Calculated properties

Within r²SCAN, La$_{2}$FeRuAl$_{6}$ (P4/mmm) (m/n superlattice, m = 2, n = 2) is found to have a cell volume per atom of 20 Å^3/atom.
Within LDA, ZrPdGa (P6$_{3}$/mmc) is found to have a cell volume per atom of 16 Å^3/atom.
Ti$_{6}$NbMoCu$_{4}$ (Pmmm) (m/n superlattice, m = 1, n = 1) was studied in r²SCAN, where its cell volume per atom equals 15 Å^3/atom.
Within HSE06, Pt$_{2}$SnGeO$_{2}$ (Pc) (m/n superlattice, m = 1, n = 1) is found to have a cell volume per atom of 15 Å^3/atom.
Within PET-OMat-S+D3(BJ) (machine-learned potential), powellite (CaMoO$_{4}$) is found to have a cell volume per atom of 13 Å^3/atom. In the lab, it shows a volume of 12.98 Å³/atom (diffraction).
Within HSE06, Cr$_{4}$BC (P4/mbm) (m/n superlattice, m = 2, n = 2) is found to have a cell volume per atom of 9 Å^3/atom.
Cu3Au-type TiIr$_{3}$ was studied in SevenNet-l3i5 (machine-learned potential), where its cell volume per atom equals 15 Å^3/atom. Experiment gives it a volume of 14.36 Å³/atom (diffraction).
Mo$_{3}$WTe$_{2}$S$_{2}$Se$_{4}$ (Pm) (m/n superlattice, m = 2, n = 2) was studied in rev-vdW-DF2, where its cell volume per atom equals 21 Å^3/atom.
Cd$_{2}$MgSe$_{2}$Te (Imm2) was studied in PBEsol+D3, where its cell volume per atom equals 29 Å^3/atom.
Within PBEsol, Sc$_{4}$SnGeS$_{2}$ (P2/c) (m/n superlattice, m = 2, n = 2) is found to have a cell volume per atom of 19 Å^3/atom.
Within PBEsol, Ba$_{2}$MgCu$_{3}$Sb$_{2}$P$_{2}$ (Pm) (m/n superlattice, m = 2, n = 2) is found to have a cell volume per atom of 21 Å^3/atom.
W$_{4}$RuRhAg$_{2}$ (Pmma) (m/n superlattice, m = 2, n = 2) was studied in r²SCAN, where its cell volume per atom equals 15 Å^3/atom.